Simulation summary

| Compound | Space group | System | Method | Remark | Result | expt. |
|---|---|---|---|---|---|---|
| HgHfF₆ | P4₂/m | - | DFT-HSE06 | - | net magnetic moment μ 0.00 μ_B/atom | - |
| MgH2 | I41/amd | - | DFT-HSE06 | - | calculated E_g 4.61 eV | - |
| Co₃RuO₆ | R3 | - | r2SCAN+U | - | largest site-resolved magnetic moment 2.47 μB; energy of the lowest non-ferromagnetic order relative to the ferromagnetic state -153 meV per magnetic atom | - |
| ordered LaHf₀.₅Ti₀.₅O₃ | P2₁/c | - | DFT-r2SCAN | - | net magnetic moment μ 0.00 μ_B/atom | - |
| Ba₅(S₃)(HF₂)₂F₆ | P1 | start: HSE06 | derived from G0W0 from HSE06 | - | G0W0 correction to the HSE06 band gap 1.52 eV | - |
| InBi | P4/nmm | - | DFT-r2SCAN | - | net magnetic moment μ 0.00 μ_B/atom | - |
| RbCrCl₃ | C2/c | - | DFT-PBE | - | net magnetic moment μ 0.00 μ_B/atom | - |
| NiGaF₆ | R3̄ | - | r2SCAN+U | - | net magnetic moment μ 0.00 μ_B/atom | - |
| CaYRu₂B₄ | Pmn2₁ | - | DFT-r2SCAN | - | mass density 6.28 g cm⁻³; E_hull (compound itself excluded from the hull) 79 meV/atom; cohesive energy per atom 5.93 eV per atom; total DOS at the Fermi energy 0.77 per eV per atom | - |
| KSnSb | P6₃mc | - | r2SCAN+rVV10 | - | calculated E_g 0.53 eV | optical gap = 0.54 eV (from a Tauc plot for an indirect gap, at an unstated temperature, by diffuse reflectance) |
| BiTeI | P3m1 | gap: HSE06, wavelength: 589, thickness: 500 | r2SCAN+D4 with independent particles and HSE06's gap, where absorption reaches 1 per μm | by direct transitions alone, 0.08 eV above the indirect gap | photon energy at which the absorption coefficient reaches 1 μm⁻¹ 1.81 eV | - |
| KBa2Nb3O10 | I-4m2 | - | DFT-r2SCAN | - | mass density 4.94 g cm⁻³; E_hull (compound itself excluded from the hull) 28 meV/atom; cohesive energy per atom 6.32 eV per atom | - |